formula & space group & case & theory & remark & result & observed \\
\hline
AlCo & No. 123 & - & r²SCAN & - & bulk elastic modulus 200 GPa & AlCo (CsCl type, Pm-3m): bulk modulus 162 GPa \\
In$_{4}$P$_{2}$AsSb & No. 160 & Sn incorporated on the In sublattice (next to 3 P and 1 Sb), Sn doping level: 6.25% & PBE & - & length of lattice vector a 4.393 Å; length of lattice vector c 42.89 Å; average distance from the impurity site to the 4 nearest atoms 2.723 Å; relative variation of the volume per atom 0.816 % & - \\
TiMoFe$_{2}$ (110) surface & No. 123 & thickness t = 4.2 Å & EAM (force field) & - & specific surface energy 1.98 J/m² & - \\
In$_{2}$Ga$_{4}$SeS$_{5}$ & - & neutral vacancy on the Ga sublattice (site 3 of 4) in a sheet, vs. pure elements, 36 atoms/cell & r²SCAN & - & defect formation enthalpy ΔH$_{f}$ 3.09 eV & - \\
RuNiGeSi (100) surface & No. 4 & thickness t = 9.4 Å & vdW-DF & doubtful: it includes the strain energy of another functional's geometry & specific surface energy 1.21 J/m² & - \\
t-hafnium dioxide (100) surface & - & thickness t = 7.1 Å & vdW-DF-cx & - & calculated minimum direct band gap 3.787 eV & bulk HfO2 (monoclinic, P21/c): smallest direct gap 5.61 eV (powder, 300 K, diffuse reflectance) \\
SnGe$_{2}$C$_{3}$ & No. 9 & P incorporated on the C sublattice (site 2 of 3), 1 out of 18 & PBEsol & - & length of lattice vector a 5.828 Å; lattice constant b 10.15 Å; length of lattice vector c 5.795 Å; average distance from the impurity site to the 4 nearest atoms 2.335 Å; relative variation of the volume per atom 2.955 % & - \\
antifluorite magnesium plumbide (111) surface & - & thickness t = 8.0 Å & PBE & - & E$_{vac}$ − E$_{VBM}$ 3.53 eV & - \\
rock-salt zirconium mononitride & - & neutral vacancy on the Zr sublattice, in the zirconium-rich limit, using a cell of 32 atoms & PBEsol & - & defect formation enthalpy ΔH$_{f}$ 3.63 eV & - \\
MgZnGa4O8 & F-43m & neutral Ga vacancy, 28-atom cell, from the pure elements & PBEsol & - & defect formation enthalpy ΔH$_{f}$ 9.32 eV & - \\
SnGeSb$_{4}$Te$_{8}$ & No. 8 & - & PBE+D3(BJ) & - & mean separation ⟨d⟩ between antimony and its 6 closest neighbors 3.081 Å & - \\
CdHgSTe & P3m1 & (11-20) surface, 6.6 Å film & HSE06 & - & calculated E$_{g}$ 2.16 eV & - \\